DFT results

FeCuCl₃Br (P1) / TPSSh / computed largest gap near E_F 1.429 eV / computed energy of the lowest unoccupied state relative to the highest occupied state 1.429 eV / maximum local spin moment 3.807 μ_B
ScMnGe (P4/nmm), (001) surface, 6.7 Å film / r2SCAN meta-GGA / total magnetic moment per atom 1.3 μB/atom
Al₃ReU₂ (P6₃/mmc) / r2SCAN meta-GGA / total magnetic moment per atom 0.8 μB/atom
Ta₄ZrC₅ (I4/mmm), substitutional Ti on the Ta site (Ti_{Ta}) (site 2 of 2), 1 in 20 / r2SCAN meta-GGA / substitution energy E_sub -1.0 eV
Ta₄TiC₄ (I4/m) / PET-OMat-S (machine-learned potential) / average volume per atom 12 Å³ per atom
TiRbSe₂, (001) film, about 8 Å thick (on the ordered crystal's own axes), with S for the outermost Se / SCAN+rVV10 / IP 4.1 eV
LaSrNaF₆ (P3), substitutional O on the F site (O_{F}) (next to 8 F, 1 La, 1 Na and 2 Sr), 5.56% O / BEEF-vdW / net magnetic moment of the simulation cell (spin only) 1 μ_B / maximum local spin moment 0.722 μ_B
Zn₂Cd₃S₂Se₃(112̄0) surface (R3m), 4.1 Å film / HSE06 hybrid DFT / IP 6.5 eV
LaSeO₃F (P2₁/m) / r2SCAN+D3(BJ)-ATM / E_form -2.6 eV/atom
YB (R-3m), neutral B vacancy, 28-atom cell, B-rich / MACE-MPA-0 (machine-learned potential) / formation energy 1.5 eV
chalcopyrite copper aluminium disulphide, substitutional Fe on the Al site (Fe_{Al}), 1 in 8 / DD-RSH-CAM (remark: doubtful) / computed largest gap near E_F 2.741 eV [measured: undoped CuAlS2 (I-42d): band gap = 3.5 eV (optical absorption and thermoreflectance)]
Sn₄Sb₂TeSe (Fmm2) / DFT (PBEsol) / density of states within about 0.4 eV of the Fermi energy 0.446 states/eV per atom